Compound & Symmetry & System & Functional & Remark & Result & lab value \\
\hline
Y1 Zn9 Zr2 & C2/m & $\mathrm{Nb_{Zr}}$, 1 in every 6 substituted & HSE06 & - & substitutional energy 0.54 eV & - \\
Pt4 S2 Se3 Te3 & Cm & - & r2SCAN+D3(BJ) & - & ΔE$_f$ -0.41 eV/atom & - \\
Au2 Co1 Pd1 Sn4 & C2/m & (010) surface plane, 8.3 Å thin film & PBEsol & - & WF 4.55 eV & - \\
Ba1 Cu2 Mg1 & R$\bar{3}$m & $\mathrm{Pb_{Mg}}$, 1 in every 8 substituted & r2SCAN & - & electronic DOS in a window of about ±0.4 eV centered on the Fermi energy 0.516 states/eV per atom & - \\
Pd1 Sc1 Sn1 & P$\bar{6}$2c & - & r2SCAN+rVV10 & doubtful & electronic DOS in a window of about ±0.4 eV centered on the Fermi energy 0.382 states/eV per atom & - \\
Ag1 Au2 & Fddd & $\mathrm{In_{Ag}}$, 1 in every 8 substituted & HSE06 & - & electronic DOS in a window of about ±0.4 eV centered on the Fermi energy 0.232 states/eV per atom & - \\
Ag1 Ni1 Ti1 & I4mm & $\mathrm{Al_{Ni}}$, 1 in every 9 substituted & PBEsol & - & electronic DOS in a window of about ±0.4 eV centered on the Fermi energy 0.590 states/eV per atom & - \\
germanium ditelluride & P$\bar{3}$m1 & - & r2SCAN+rVV10 & - & unit-cell parameter a 4.165 Å; c 5.433 Å; calculated density 6.669 g cm⁻³; average nearest-neighbor distance 2.896 Å; average bond length from Ge to its 6 closest atoms 2.896 Å & - \\
Cu3AsS4 & Pmn21 & - & HSE06 & doubtful & computed maximum gap around the Fermi energy 1.296 eV & band gap 1.24 eV \\
Mg1 S1 Se1 Zn1 & Cm & - & LDA & - & computed maximum gap around the Fermi energy 1.812 eV; computed HOMO-LUMO gap 1.812 eV & - \\
SnGe2 & Imma & (110) surface, 11.9 Å film, hydrogen-capped & HSE06 & - & computed band gap 1.29 eV & - \\
Ga8P7As & Fmm2 & Si substituting for Ga (site 4 of 4), 1 in 24 & r2SCAN+D3(BJ) & doubtful & substitutional energy 1.72 eV & - \\
Ga4 Mn3 & R$\bar{3}$m & (0001) surface plane, 13.0 Å thin film & HSE06 & doubtful: it includes the strain energy of another functional's geometry & surface energy σ 1.12 J/m² & - \\
Hf1 Pd1 Si1 & P$\bar{6}$2m & (10$\bar{1}$0) surface plane, 18.9 Å thin film & r2SCAN+rVV10+SOC & doubtful: it includes the strain energy of another functional's geometry & surface energy σ 2.32 J/m² & - \\
Bi1 Pd6 Ta1 & P4/mmm & neutral $\mathrm{Va_{Pd}}$ (next to 8 Pd and 4 Ta), 32-atom cell, μ$_i$ = μ$_i$(pure element) & optB88-vdW & doubtful: it includes the strain energy of another functional's geometry & defect formation energy 1.49 eV & - \\
Al2TeSe & - & sheet & HSE06@PBE & - & electron affinity χ 3.09 eV & - \\
Al4 As1 N2 P1 & P3m1 & (11$\bar{2}$0) surface plane, 3.5 Å thin film & HSE06 & doubtful: it includes the strain energy of another functional's geometry & surface energy σ 0.26 J/m² & - \\
Co1 Cu4 Pb2 Se8 Zn1 & Amm2 & - & MACE-MPA-0 (machine-learned potential) & - & ΔE$_f$ -0.26 eV/atom & - \\
RhCo8 & I4/mmm & (100) surface, 11.2 Å film & r2SCAN & - & computed band gap 0.00 eV & - \\
Ga2 O1 Sc6 & Fm$\bar{3}$m & - & SCAN+rVV10 & - & ΔE$_f$ -1.08 eV/atom & - \\
Ta2MoN3 & P-6m2 & - & PET-OMat-S (machine-learned potential) & - & ΔE$_f$ -0.91 eV/atom & - \\
copper aluminum diselenide & R3m & (11$\bar{2}$0) surface plane, 5.9 Å thin film & r2SCAN & - & ionization potential (IP) 5.18 eV & - \\
Cs2TlAs & Amm2 & (010) surface, 8.4 Å film & r2SCAN & - & computed band gap 0.20 eV & - \\
Ga2 O1 Ti3 & P4$_1$32 & $\mathrm{Hg_{Ga}}$, 1 in every 8 substituted & r2SCAN & - & electronic DOS in a window of about ±0.4 eV centered on the Fermi energy 0.500 states/eV per atom & - \\